* ordered Hf$_{2.5}$Zr$_{0.5}$C$_2$ (C2/m): DFT (r2SCAN) theoretical E$_g$ 0.0 eV
* CoNbO$_4$ (cobalt niobium oxide) (C2/m): hybrid DFT (HSE06) theoretical E$_g$ 3.4 eV
* PdThTe$_2$ (palladium thorium telluride) (P3m1): hybrid DFT (HSE06) theoretical E$_g$ 1.2 eV
* BaMn$_2$Ru$_4$O$_{11}$ (barium manganese ruthenium oxide) (C2/c): DFT (r2SCAN) theoretical E$_g$ 0.0 eV
* Sr$_2$CaAsN (Imma): hybrid DFT (HSE06) theoretical E$_g$ 1.1 eV
* Na4CdP2 (R-3m): hybrid DFT (HSE06) theoretical E$_g$ 1.4 eV
* Ba$_3$Sc$_2$O$_5$Cl$_2$ (I4/mmm): DFT (r2SCAN) theoretical E$_g$ 4.3 eV
* C$_2$N$_2$ (Pbca): hybrid DFT (HSE06) theoretical E$_g$ 6.2 eV
* ZrSnO4 (Cmmm): hybrid DFT (HSE06) theoretical E$_g$ 3.9 eV
* Sn3Se4 (R-3m): optB86b-vdW theoretical E$_g$ 0.0 eV
* TeBr (C2/m): hybrid DFT (HSE06) theoretical E$_g$ 1.4 eV
* SrCaSn intermetallic (Pnma): G0W0 with spin-orbit coupling theoretical E$_g$ 0.8 eV
* Th3As4 (I-43d): DFT (r2SCAN) theoretical E$_g$ 0.6 eV [experiment: band gap 0.43 eV (experimental value quoted from the Gmelin handbook)]
* NaNbO$_2$ (sodium niobium oxide) (P6$_3$/mmc): DFT (r2SCAN) theoretical E$_g$ 1.7 eV
* Na$_6$TeO$_6$ (R$\bar{3}$): hybrid DFT (HSE06) theoretical E$_g$ 3.7 eV
* Ca$_2$ScTaO$_6$ (calcium scandium tantalum oxide) (P2$_1$/c): DFT (r2SCAN) theoretical E$_g$ 4.3 eV
* ZrSiPo (P4/nmm): hybrid DFT (HSE06) theoretical E$_g$ 0.0 eV
* elpasolite Cs$_2$NaYF$_6$: hybrid DFT (HSE06) theoretical E$_g$ 9.4 eV
* Zr$_6$C$_3$O$_2$ (C2/m): DFT (r2SCAN) theoretical E$_g$ 0.0 eV
* Co$_2$V$_2$O$_7$ (cobalt vanadium oxide) (P2$_1$/c): r²SCAN+U theoretical E$_g$ 2.6 eV
* S2N2 (P21/c): evGW0 theoretical E$_g$ 4.7 eV
* La$_4$Ir$_6$O$_{19}$ (lanthanum iridium oxide) (I23): DFT (r2SCAN) (remark: without spin-orbit coupling) theoretical E$_g$ 0.1 eV
* Pt3Si (Pnma): DFT (r2SCAN) theoretical E$_g$ 0.0 eV
* Fe$_2$Si$_3$ (iron silicide) (P$\bar{3}$m1): DFT (r2SCAN) theoretical E$_g$ 0.0 eV
* Fe$_8$O$_9$ (iron oxide) (P1): r²SCAN+U theoretical E$_g$ 1.0 eV
* AuInSe$_2$ (gold indium selenide) (I$\bar{4}$2m): DFT (r2SCAN) theoretical E$_g$ 1.9 eV
* wurtzite MgSe (P6$_3$mc): hybrid DFT (HSE06) theoretical E$_g$ 3.6 eV [experiment: MgSe (zinc blende, F-43m): band gap 4.05 eV (300 K)]
* Zn$_4$O$_3$S (I$\bar{4}$2m): hybrid DFT (HSE06) theoretical E$_g$ 2.4 eV
* P$_2$TeSe$_2$ (C2/m): hybrid DFT (HSE06) theoretical E$_g$ 0.9 eV
* HgZn$_2$Te$_2$Se (Cmc2$_1$): G0W0 with spin-orbit coupling theoretical E$_g$ 1.4 eV
* Rb$_2$CaF$_4$ (rubidium calcium fluoride) (I4/mmm): r²SCAN+rVV10 theoretical E$_g$ 6.8 eV
* orthorhombic LaYO3 (Pnma): hybrid DFT (HSE06) theoretical E$_g$ 6.3 eV